Simulation summary

r2SCAN predicts that TaCuAl (I4mm, #107) has a lattice constant a of 2.872 Å, a lattice constant c of 10.62 Å, a density of 10.29 g/cm³ and a mean distance to the nearest neighbour of 2.593 Å.
r2SCAN gives Al3N2P (Imm2) (+1.6% biaxial strain in the (001) plane) a lattice constant a of 3.376 Å, a lattice constant b of 10.24 Å, a lattice constant c of 4.595 Å, a density of 2.925 g/cm³, a mean distance to the nearest neighbour of 1.977 Å and a shortest distance from Al to its first shell of neighbours of 1.908 Å.
r2SCAN gives MgAg2GeS4 (I-4, #82) a lattice constant a of 5.753 Å, a lattice constant c of 10.81 Å, a density of 4.091 g/cm³, a mean distance to the nearest neighbour of 2.339 Å and a mean distance from Ag to its 4 nearest neighbours of 2.562 Å.
Measurements on HfS3 (monoclinic ZrSe3-type, P21/m) find a = 5.114, b = 3.608, c = 8.974 Å (powder XRD, on the paper's own axes). Measurements on unstrained HfS3 (P21/m) find a density of 5.7 g/cm³. r2SCAN+D3(BJ) gives HfS3 (P2_1/m, #11) (-1.5% uniaxial strain along [010]) a lattice constant a of 5.101 Å, a lattice constant b of 3.530 Å, a lattice constant c of 8.990 Å, a density of 5.681 g/cm³, a mean distance to the nearest neighbour of 2.317 Å and a shortest distance from Hf to its first shell of neighbours of 2.564 Å.
In the lab, unstrained ZnO (zincite, P63mc) shows a density of 5.6 g/cm³. HSE06 gives ZnO (P6_3mc, #186) (+0.5% biaxial strain in the (11-20) plane) a lattice constant a of 3.243 Å, a lattice constant c of 26.47 Å, a density of 5.635 g/cm³, a mean distance to the nearest neighbour of 1.981 Å, a shortest distance from Zn to its first shell of neighbours of 1.980 Å and a longest distance from Zn to its first shell of neighbours of 1.985 Å.
r2SCAN gives FrRb2Ag3P2 (R-3m, #166) a lattice constant a of 6.208 Å, a lattice constant c of 21.46 Å, a density of 5.422 g/cm³ and a mean distance to the nearest neighbour of 2.898 Å.
r2SCAN gives Pb3SnTe4 (P4/mmm, #123) a lattice constant a of 4.590 Å, a lattice constant c of 13.02 Å, a density of 7.572 g/cm³ and a mean distance to the nearest neighbour of 3.230 Å.
r2SCAN+rVV10 gives WNbTe4 (Amm2, #38) a lattice constant a of 14.07 Å, a lattice constant b of 3.611 Å, a lattice constant c of 6.254 Å, a density of 8.226 g/cm³, a mean distance to the nearest neighbour of 2.761 Å and a mean distance from Nb to its 6 nearest neighbours of 2.787 Å.
r2SCAN predicts that AlB2N2P (I-4m2, #119) (at 5 GPa) has a lattice constant a of 2.958 Å, a lattice constant c of 12.55 Å, a density of 3.254 g/cm³, a mean distance to the nearest neighbour of 1.760 Å, a shortest distance from P to its first shell of neighbours of 1.894 Å and a longest distance from P to its first shell of neighbours of 1.894 Å.
r2SCAN gives Hf3ZrC2N2 (P-6m2) a lattice constant a of 3.203 Å, a lattice constant c of 10.98 Å, a density of 11.55 g/cm³ and a mean distance to the nearest neighbour of 2.276 Å.
r2SCAN gives Sr2AuP (Fm-3m, #225) a lattice constant a of 7.517 Å, a density of 6.304 g/cm³, a mean distance to the nearest neighbour of 3.255 Å and a shortest distance from Au to another atom of 3.255 Å.
r2SCAN+rVV10 gives Sn2TiS3Se3 (P3m1, #156) (at 0.5 GPa) a lattice constant a of 3.660 Å, a lattice constant c of 17.89 Å, a density of 4.948 g/cm³, a mean distance to the nearest neighbour of 2.570 Å, a shortest distance from Sn to its first shell of neighbours of 2.573 Å and a longest distance from Sn to its first shell of neighbours of 2.664 Å.
HSE06 gives RbClF (I4/mmm, #139) a lattice constant a of 4.022 Å, a lattice constant c of 19.08 Å, a density of 3.010 g/cm³, a mean distance to the nearest neighbour of 2.431 Å and a mean distance from Rb to its 5 nearest neighbours of 2.839 Å.
r2SCAN predicts that CaMgTe2 (R-3m, #166) has a lattice constant a of 4.355 Å, a lattice constant c of 21.43 Å, a density of 4.522 g/cm³ and a mean distance to the nearest neighbour of 3.045 Å.
r2SCAN gives Ti2Ni (I4/mmm, #139) (-1.2% biaxial strain in the (001) plane) a lattice constant a of 2.956 Å, a lattice constant c of 9.839 Å, a density of 5.965 g/cm³, a mean distance to the nearest neighbour of 2.599 Å, a shortest distance from Ti to its first shell of neighbours of 2.599 Å and a longest distance from Ti to its first shell of neighbours of 3.376 Å.
HSE06 predicts that Sr2MgS3 (P-3m1, #164) has a lattice constant a of 4.072 Å, a lattice constant c of 9.985 Å, a density of 3.425 g/cm³ and a mean distance to the nearest neighbour of 2.845 Å.